At the HSE06 hybrid DFT level, Li4O8Ti3 [C2] shows a computed E_gap of 4.1 eV.
At the HSE06 hybrid DFT level, BeF3Na [P213] shows a computed E_gap of 9.1 eV.
According to HSE06 hybrid DFT, In3TaS4 [I-43m] has a computed E_gap of 2.6 eV.
At the HSE06 hybrid DFT level, K3O4V [I-42m] shows a computed E_gap of 5.2 eV.
At the HSEsol level, Cs2H3In [P-3m1] shows a computed E_gap of 1.3 eV.
According to HSE06 hybrid DFT, I2KTl [R-3m] has a computed E_gap of 3.8 eV.
According to DD-r2SCANH with spin-orbit coupling, Cl6Cs2Th [P-3m1] has a computed E_gap of 8.1 eV.
At the r2SCAN+rVV10 level, Ba2Cl6Sn [P31m] shows a computed E_gap of 3.8 eV.
According to GW (G0W0@r2SCAN), α-SSn has a computed E_gap of 1.6 eV. In experiments on it, the band gap is 1.1 eV (herzenbergite, indirect).
According to HSE06 hybrid DFT, O6RbTaW [Imma] has a computed E_gap of 4.2 eV. Experimentally, O6RbTaW (Fd-3m) has a band gap of 3.8 eV (powder).
According to HSE06 hybrid DFT, Cs3H4Rh [I4/mmm] has a computed E_gap of 1.8 eV.
According to r2SCAN+rVV10, PbThF6 [I41/a] has a computed E_gap of 5.2 eV.
According to DD-r2SCANH with spin-orbit coupling, RbScS2 [R-3m] has a computed E_gap of 3.3 eV.
At the HSEsol level, K2LiP2Y [Ibam] shows a computed E_gap of 1.9 eV.
At the HSE06 hybrid DFT level, KSn [C2/c] shows a computed E_gap of 1.1 eV.
According to HSE06 hybrid DFT, TaOF3 [Cmcm] has a computed E_gap of 4.8 eV.
According to DD-RSH-CAM with spin-orbit coupling, Al2BaSe4 [P4/nbm] has a computed E_gap of 4.4 eV.
At the r2SCAN meta-GGA level, GdH3Y [Fd-3m] shows a computed E_gap of 0.0 eV.
At the HSE06 hybrid DFT level, CsIrO4 [Pnma] shows a computed E_gap of 1.9 eV.
According to HSE06 hybrid DFT, CsBaCl3 [P4/nmm] has a computed E_gap of 6.5 eV.
According to r2SCAN+U, wolframite-type NiMoO4 [P2/c] has a computed E_gap of 2.5 eV. When it is measured, the band gap is 1.7 eV (polycrystal, 295 K, optical reflectance edge).
According to r2SCAN meta-GGA, Ba4Bi3NaO11 [I4mm] has a computed E_gap of 1.9 eV.
According to r2SCAN+U, Ce2O10Yb7 [P2/m] has a computed E_gap of 0.0 eV.
According to r2SCAN+U+rVV10, Cl6K2Mo [I4/m] has a computed E_gap of 1.3 eV.
According to r2SCAN meta-GGA, Ir6TmW [P4/mmm] (remark: 4f levels left out) has a computed E_gap of 0.0 eV.
At the HSEsol level, CdRbSb [P63/mmc] shows a computed E_gap of 0.7 eV.
According to HSE06 hybrid DFT, F3O3PSr2 [P1] has a computed E_gap of 7.2 eV.
According to r2SCAN+U, Be2MoF6 [Amm2] has a computed E_gap of 4.1 eV.
According to r2SCAN+rVV10, KNi2Ge2 [I4/mmm] has a computed E_gap of 0.0 eV.
At the r2SCAN meta-GGA level, FeLuMnO4 [Imma] shows a computed E_gap of 0.9 eV.
According to HSE06 hybrid DFT, LaP3Sr3 [Cc] has a computed E_gap of 1.8 eV.
According to r2SCAN meta-GGA, Pt5IrO8 [P-4m2] has a computed E_gap of 0.0 eV.